Simulation summary

Mg3ZnSn2O8 (R-3m, rhombohedral) by DFT-PBEsol → theoretical largest gap near E_F 1.211 eV, theoretical electronic gap between occupied and empty levels 1.211 eV
WSeTe, ultrathin sheet by HSE06@PBE → theoretical largest gap near E_F 1.846 eV, theoretical electronic gap between occupied and empty levels 1.846 eV
InGaN2 (P-4m2, tetragonal), under -2% of biaxial strain in the (001) plane by DFT-PBE → theoretical largest gap near E_F 0.201 eV, theoretical electronic gap between occupied and empty levels 0.201 eV; vs experiment: In0.5Ga0.5N (alloy, wurtzite, P63mc): band gap = 1.75 eV (film, 295 K, optical absorption)
ScInAl2N4 (I-4, tetragonal), Zr on the Sc site, 1 in 4 by DFT-r2SCAN → theoretical largest gap near E_F 2.877 eV, theoretical electronic gap between occupied and empty levels 0.000 eV
B2NP (Cm) by PW91 → theoretical largest gap near E_F 0.689 eV, theoretical electronic gap between occupied and empty levels 0.689 eV
HfZrGe2O8 (I-4, tetragonal), Bi on the Ge site (site 2 of 2), 1 in 4 by DFT-PBEsol (remark: doubtful: the moment doesn't fit the electron count, so bands are partly filled on this k-mesh) → theoretical largest gap near E_F 2.093 eV, theoretical electronic gap between occupied and empty levels 0.000 eV
SnSiO4 (P2, monoclinic) by HSE06@PBE → theoretical largest gap near E_F 4.489 eV, theoretical electronic gap between occupied and empty levels 4.489 eV
InGaAl4As6 (P2, monoclinic) by DFT-r2SCAN → theoretical largest gap near E_F 1.715 eV, theoretical electronic gap between occupied and empty levels 1.715 eV
2H-CuInO2 by DFT-HSE06 → theoretical largest gap near E_F 1.746 eV, theoretical electronic gap between occupied and empty levels 1.746 eV
Rb2ZnNiCl6 (P-3, trigonal), neutral Cl monovacancy, 30-atom cell by DFT-PBEsol (remark: doubtful) → theoretical largest gap near E_F 1.074 eV
Al2TeSe, Sn on the Al site (next to 1 Al and 3 Te) in a sheet, 1 in 18 by revPBE+D3 → theoretical largest gap near E_F 1.640 eV, theoretical electronic gap between occupied and empty levels 0.000 eV
Hf2ZrTiO8 (P-42m, tetragonal) by GLLB-SC → theoretical largest gap near E_F 5.664 eV, theoretical electronic gap between occupied and empty levels 5.664 eV
LiH (R-3m, rhombohedral), under -2.4% of biaxial strain in the (111) plane by WC → theoretical largest gap near E_F 2.790 eV, theoretical electronic gap between occupied and empty levels 2.790 eV
CaCd2C3N6 (C2/m), O substituting for N (site 1 of 2), 16.7% O by rev-vdW-DF2 → theoretical largest gap near E_F 1.777 eV, theoretical electronic gap between occupied and empty levels 0.000 eV
MgZn3O4 (P3m1, trigonal), Y on the Mg site, 1 in 4 by DFT (LDA) → theoretical largest gap near E_F 1.026 eV, theoretical electronic gap between occupied and empty levels 0.000 eV; vs experiment: MgZn3O4 (alloy, P63mc): band gap = 3.83 eV (film, optical absorption)
LiAlH4 (Cmm2, orthorhombic), under +0.75% of biaxial strain in the (110) plane by DFT-PBE → theoretical largest gap near E_F 3.960 eV, theoretical electronic gap between occupied and empty levels 3.960 eV
Ga4AlP5 (Imm2, orthorhombic), neutral P monovacancy (next to 2 Al and 2 Ga), 30-atom cell by DFT-r2SCAN (remark: doubtful: the moment doesn't fit the electron count, so bands are partly filled on this k-mesh) → theoretical largest gap near E_F 0.822 eV, theoretical electronic gap between occupied and empty levels 0.000 eV
Li8S3O (Pm-3m) by DFT-PBEsol → theoretical largest gap near E_F 2.872 eV, theoretical electronic gap between occupied and empty levels 2.872 eV
zinc-blende GaN, In on the Ga site, 1 in 16 by PBE0@PBE → theoretical largest gap near E_F 3.444 eV, theoretical electronic gap between occupied and empty levels 3.444 eV; vs experiment: undoped GaN (zincblende, F-43m): band gap = 3.3 eV (0 K, direct)
Sc3InAl2N6 (C2, monoclinic), neutral Al monovacancy (site 2 of 2), 36-atom cell by PBE0 (remark: doubtful: the moment doesn't fit the electron count, so bands are partly filled on this k-mesh) → theoretical largest gap near E_F 1.878 eV, theoretical electronic gap between occupied and empty levels 0.000 eV, total magnetic moment per cell 2 Bohr magnetons, maximum site-projected spin moment 0.306 Bohr magnetons
SiGe (P1, triclinic) by rSCAN → theoretical largest gap near E_F 0.786 eV, theoretical electronic gap between occupied and empty levels 0.786 eV; vs experiment: Si0.5Ge0.5 (alloy, amorphous): optical gap = 1.45 eV (film, hydrogenated a-Si,Ge:H, about 50 at.% Ge, glow discharge, Tauc plot)
BiTeCl (P6_3mc, hexagonal) by DFT (LDA) → theoretical largest gap near E_F 1.027 eV, theoretical electronic gap between occupied and empty levels 1.027 eV; vs experiment: band gap = 0.7 eV (polar hexagonal layered, optical spectroscopy)
K2NbBiO6 (Fm-3m, cubic) by WC → theoretical largest gap near E_F 0.933 eV, theoretical electronic gap between occupied and empty levels 0.130 eV
Ti4Pt4Ge3Si (Amm2, orthorhombic) by DFT-r2SCAN → theoretical largest gap near E_F 1.099 eV, theoretical electronic gap between occupied and empty levels 1.099 eV
CoRh2O4 (I4_1/amd, tetragonal) by PBEsol+U → theoretical largest gap near E_F 0.688 eV, theoretical electronic gap between occupied and empty levels 0.688 eV
NaGe3P3 (Pmc21) by HSE06@PBE → theoretical largest gap near E_F 1.625 eV, theoretical electronic gap between occupied and empty levels 1.625 eV; vs experiment: band gap = 2.06 eV (powder, diffuse reflectance)
PbSnI4 (R-3m, rhombohedral), Te on the I site (next to 3 Pb), 6.25% Te by r²SCAN+rVV10 (remark: doubtful: the moment doesn't fit the electron count, so bands are partly filled on this k-mesh) → theoretical largest gap near E_F 1.848 eV, theoretical electronic gap between occupied and empty levels 0.000 eV
InAlO3 (P63/mmc), Mg substituting for Al, 1 in 6 by HSE06+D3(BJ) → theoretical largest gap near E_F 3.352 eV, theoretical electronic gap between occupied and empty levels 0.000 eV, total magnetic moment per cell 1 Bohr magnetons, maximum site-projected spin moment 0.172 Bohr magnetons
MgZnO2 (P3m1, trigonal), Cu on the Zn site (site 2 of 2), 1 in 8 by DFT-PBEsol → theoretical largest gap near E_F 0.790 eV, theoretical electronic gap between occupied and empty levels 0.000 eV; vs experiment: MgZnO2 (alloy, P63mc): band gap = 4.5 eV (film)
WMoSSe3 (Pmn2_1, orthorhombic), P on the Se site (site 2 of 3), 8.33% P by PBE+D3(BJ) → theoretical largest gap near E_F 0.489 eV, theoretical electronic gap between occupied and empty levels 0.000 eV
Mg2ZrTiS6 (R3) by DFT-r2SCAN → theoretical largest gap near E_F 1.349 eV, theoretical electronic gap between occupied and empty levels 1.349 eV
KSn2Cl5 (I4/mcm, tetragonal), In on the Sn site, 25% In by DFT-r2SCAN → theoretical largest gap near E_F 1.666 eV, theoretical electronic gap between occupied and empty levels 0.706 eV